- CsSrCl3 (Cm): DFT (PBEsol) V/N 35.6 Å3/atom
- AgCu2Al (P3m1): SevenNet-l3i5 (machine-learned potential) V/N 14.1 Å3/atom
- Ru (No. 225): DFT (PBE) V/N 13.8 Å3/atom [measured: Ru (P63/mmc): volume = 13.57 Å³/atom (diffraction)]
- Bi2Mg2Ca (No. 164), uniaxially strained by +0.5% along [1-100]: DFT (PBEsol) V/N 29.5 Å3/atom [measured: unstrained Bi2Mg2Ca (P-3m1): volume = 29.57 Å³/atom (173 K, diffraction)]
- ordered MoS0.5Te1.5 (No. 44), (010) in-plane biaxial strain of -0.5%: optB88-vdW V/N 25.3 Å3/atom
- NiNaO2 (No. 194): DFT (PBEsol) V/N 11.6 Å3/atom [measured: NiNaO2 (C2/m): volume = 9.98 Å³/atom (diffraction)]
- RbO3Cl (R3m): DFT (PBE) V/N 19.6 Å3/atom [measured: volume = 17.51 Å³/atom (diffraction)]
- FeMnCaP2 (No. 119): PET-OMat-S (machine-learned potential) V/N 14.7 Å3/atom
- MnP-type NiSi: PET-MAD-S 1.6 (machine-learned potential) V/N 11.9 Å3/atom [measured: volume = 12.09 Å³/atom (diffraction)]
- BiSbS3 (No. 12): DFT-LDA V/N 23.0 Å3/atom
- orthorhombic SiSe2, (001) in-plane biaxial strain of -0.75%: r2SCAN+D3(BJ) V/N 27.6 Å3/atom [measured: unstrained SiSe2 (Ibam): volume = 28.25 Å³/atom (diffraction)]
- 14H-SiC: PET-OMat-S (machine-learned potential) V/N 10.5 Å3/atom [measured: volume = 10.35 Å³/atom (diffraction)]